Computed values

Formula	Symmetry	System	Method	Remark	Result	expt.
ordered SnVS0.5Te3.5	P3m1	-	r²SCAN+D3(BJ)	-	formation energy -0.2 eV per atom	-
Sr4Zn	I4/mmm	-1.2% (100) biaxial strain	DFT-PBEsol	-	density of states within about 0.2 eV of the Fermi level 0.951 states/eV per atom; energy relative to the unstrained cell 1.727 meV/atom; mean in-plane stress, positive in tension -0.547 GPa	-
TaW4MoAs6	P3m1	-	TPSS	doubtful: it includes the strain energy of another functional's geometry	formation energy 0.4 eV per atom	-
ordered Zn0.5Hg0.5S	P21/m	-	HLE16	-	hole mass (harmonic mean over directions) 0.667 m_e	-
pyrochlore PbSnO3	-	-	HISS	-	calculated band gap 0.0 eV	band gap = 2.8 eV (powder, UV-vis diffuse reflectance)
ZrSi2	P6422	-	DFT-r2SCAN	-	bulk modulus 136 GPa	-
In2AlSbAs2	Imm2	-	DFT-PBEsol	-	volume 28 Å³ per atom	-
C18H10Se4	P-1	-	HSE06+D3(BJ)	-	mean electron effective mass 0.61 electron masses	-
BaBe2MgB2O6F2	P-3	-	DFT-HSE06	-	volume 10 Å³ per atom	-
TiS2O6	P-3m1	in the unit cell of ZrS2O6	DD-RSH-CAM	-	onset of strong absorption (10 per μm) 4.468 eV; reflectance at 589 nm 10.97 %; refractive index at 589 nm 1.991; extinction coefficient at 589 nm 0.000; refractive index at 193 nm 1.962; extinction coefficient at 193 nm 2.385	-
MgTiIrGa	F-43m	-	PET-OMAD-S (machine-learned potential)	-	volume 15 Å³ per atom	-
Sr2MgH6	P-3m1	+1% uniaxial strain along [11-20]	DFT-r2SCAN	-	volume 12 Å³ per atom	-